DFT results

Measurements on unstrained GeFe2O4 (Fd-3m) find an ordered moment of 4.05 μB (for Fe, 1.8 K, neutron powder diffraction). GGA-PBE predicts that brunogeierite (GeFe2O4) (+1.6% strain along [111], no Poisson relaxation) has a near-Fermi-level density of states (DOS, window half-width ≈ 0.4 eV) of 0.496 states/eV per atom, a near-EF spin polarization of -98.73 %, a highest spin moment of any atom of 3.600 μB, an E_strained − E_unstrained of 1.716 meV/atom and a uniaxial stress (tension positive) of 3.540 GPa.